{"compound": "hexagonal Au1 O2 Y1", "space_group": "#194", "system": "+3% biaxial strain in the (0001) plane", "method": "HSE06@PBE", "calculated min. direct gap [eV]": 3.554}
{"compound": "tetragonal Br6 Cs2 In1 Li1", "space_group": "#123", "method": "DFT-PBE", "calculated min. direct gap [eV]": 0.657}
{"compound": "orthorhombic Ba2 O9 Sr1 Ti3", "space_group": "#65", "system": "-3.6% uniaxial strain along [010], other dimensions held", "method": "DFT-r2SCAN", "calculated min. direct gap [eV]": 2.219}
{"compound": "W2MoS3Se3", "system": "sheet, +1.2% uniaxial strain in its plane, at right angles to a shortest lattice vector", "method": "DFT-r2SCAN", "calculated min. direct gap [eV]": 1.657}
{"compound": "rhombohedral Al2 Ga2 In1 N5", "space_group": "#160", "system": "+2% biaxial strain in the (0001) plane", "method": "DFT-r2SCAN", "calculated min. direct gap [eV]": 2.824}
{"compound": "orthorhombic lead metastannate", "space_group": "#63", "system": "on the lattice of PbGeO3", "method": "r²SCAN+rVV10", "calculated min. direct gap [eV]": 2.980, "expt.": "unstrained PbSnO3 (Fd-3m): band gap = 2.8 eV (powder, UV-vis diffuse reflectance)"}
{"compound": "Ge2ZrTiO6", "space_group": "R3m", "method": "DFT-PBE", "calculated min. direct gap [eV]": 2.672}
{"compound": "rhombohedral Ga1 N2 Sc1", "space_group": "#166", "method": "DFT-PBE", "calculated min. direct gap [eV]": 2.629}
{"compound": "orthorhombic Cd1 Hg2 Te5 Zn2", "space_group": "#44", "system": "+1.5% uniaxial strain along [100]", "method": "r²SCANh", "calculated min. direct gap [eV]": 1.035}
{"compound": "baddeleyite-type hafnia", "method": "HSE06@PBE", "calculated min. direct gap [eV]": 6.025, "expt.": "smallest direct gap = 5.61 eV (monoclinic, powder, 300 K, diffuse reflectance)"}
{"compound": "Li2TaNbO6", "space_group": "R3", "system": "-2% uniaxial strain along [0001]", "method": "HSE06@PBE", "calculated min. direct gap [eV]": 5.556}
{"compound": "tetragonal STO", "space_group": "#99", "method": "PBE+U", "calculated min. direct gap [eV]": 2.752, "expt.": "SrTiO3 (cubic perovskite, Pm-3m): smallest direct gap = 3.75 eV (Γ-Γ)"}